| compound | symmetry | system | lab value | method | calculated minimum direct energy gap [eV] |
|---|---|---|---|---|---|
| K2Si2O5 (potassium disilicate) | I41/a | - | - | HSEsol | 6.101 |
| monoclinic cesium bisulfate | - | - | - | HSE06@PBE | 7.567 |
| AgH2LiO2 | Pma2 | - | - | hybrid DFT (HSE06) | 3.408 |
| YNbO4 (yttrium niobate) | P-4m2 | - | YNbO4 (C2/c): optical gap 4.4 eV (at an unstated temperature, from Tauc plots of transmittance, on a single crystal) | revPBE | 2.098 |
| Li2NbO6Ta | C2 | - | - | rSCAN | 4.206 |
| GeN8Si5 | Pm | +1.5% uniaxial strain along [010] | - | HSE06@PBE | 5.498 |
| GaAlN2 | P3m1 | +1% biaxial strain in the (0001) plane, other dimensions held | - | PW91 | 2.779 |
| Pb2S3Zn | P3m1 | - | - | GW (G0W0 from LDA) | 2.373 |
| BiS3Sb | - | sheet | - | r2SCAN+D4 | 1.450 |
| alpha-LiFeO2-type lithium indium oxide | - | - | - | DFT-PBE | 2.336 |
| α-germanium telluride | - | - | - | HSE06@PBE | 0.684 |
| LuO3Y | P3m1 | -3% biaxial strain in the (0001) plane | - | DFT-PBE | 4.136 |